Crystal & Space group & Theory & Result & expt. \\
\hline
CoNi & I41/amd & r²SCAN & density ρ 9.19 g/cm3; energy above the lowest-energy combination of other phases 17 meV/atom; cohesive energy E$_c$ 4.70 eV per atom; DOS at the Fermi level 0.76 per eV per atom & - \\
Ni$_5$SbAs & P4/mmm & r²SCAN & volume 12.8 A^3/atom & - \\
Lu4C3 & I-43d & HSE06 & computed smallest direct gap 1.15 eV & - \\
baddeleyite-type hafnia & - & HSE06 & computed smallest direct gap 5.77 eV & smallest direct gap 5.61 eV (monoclinic, powder, 300 K, diffuse reflectance) \\
Sc$_7$B$_{10}$S$_2$ & P$\bar{6}$m2 & r²SCAN & formation enthalpy -1.10 eV per atom & - \\
Ba$_2$AuO$_3$ & C2/m & r2SCAN+rVV10 & density ρ 7.80 g/cm3; energy above the lowest-energy combination of other phases 26 meV/atom; cohesive energy E$_c$ 4.90 eV per atom & - \\
lutetium oxyhydride & F$\bar{4}$3m & r²SCAN & density ρ 9.38 g/cm3; energy above the lowest-energy combination of other phases -21 meV/atom; cohesive energy E$_c$ 5.64 eV per atom & - \\
trifluorosulfonium tetrafluoroborate & R3m & r2SCAN+rVV10 & formation enthalpy -2.37 eV per atom & (SF3)(BF4) (phase not stated): formation enthalpy -2025 kJ/mol (298 K) \\